Calculated properties

According to r2SCAN, ordered In₁.₅Al₁.₅N₂Sb (P3m1) has an E_form of -0.16 eV atom⁻¹.
According to GFN1-xTB (tight binding), Si₂CGe (Pmn2₁) (-0.75% (001) biaxial strain) has a volume per atom of 16.0 Å³/atom.
At the PET-MAD-S 1.6 (machine-learned potential) level, GaAlPSb (Cm) (remark: without LO-TO splitting) shows a highest Γ-point phonon frequency of 388 1/cm.
At the rVV10 level, MoSe₃ (P2₁/m) shows an average first-shell bond length around the Se site of 2.435 Å.
At the r2SCAN level, spinel In₂ZnO₄ shows a bulk modulus B_0 of 157 GPa.
According to PET-OMat-S (machine-learned potential), FeCu₃Si₄ (R3) has a single-crystal elastic constant C11 of 133.4 GPa, a single-crystal elastic constant C12 of 131.5 GPa, a single-crystal elastic constant C13 of 111.1 GPa, a single-crystal elastic constant C33 of 178.9 GPa and a single-crystal elastic constant C44 of 34.77 GPa.
According to HSEsol, GaS (R-3m) has a calculated electronic band gap of 2.28 eV. In the lab, GaS (3-layer polytype, R-3m) shows a band gap of 2.55 eV (film, room-temperature photoluminescence).
At the PBE+rVV10L level, ordered Sn₀.₁Si₀.₄Ge₀.₅ (Cm) (remark: doubtful: the gap is so narrow that the bands may be inverted) shows an effective mass of electrons of 0.24 m₀.
At the PBE level, ZrGeO₄ (P4̄m2) (remark: doubtful) shows a direction-averaged hole mass m_h (harmonic mean) of 1.560 m₀.
According to LDA (VWN), Pt₃Mn (Pm3̄m) (keeping the MnNi₃ lattice) (remark: doubtful) has a mean Fermi velocity ⟨v_F⟩ of 4.117 10⁵ m/s.
According to PBE, ordered In₀.₂₅Ga₀.₁₂₅Al₀.₆₂₅N (P3m1) (-1.6% (0001) biaxial strain) has a lattice parameter along the a axis of 3.190 Å, a c lattice constant of 21.37 Å, a density of 4.818 g/cm^3, a nearest-neighbor distance averaged over all atoms of 1.927 Å, a shortest Ga nearest-neighbour distance of 1.939 Å and a maximum first-shell Ga–neighbour separation r_max of 1.961 Å.
According to PBE, Zn₂SO₄ (P2/c) has a calculated electronic band gap of 2.47 eV.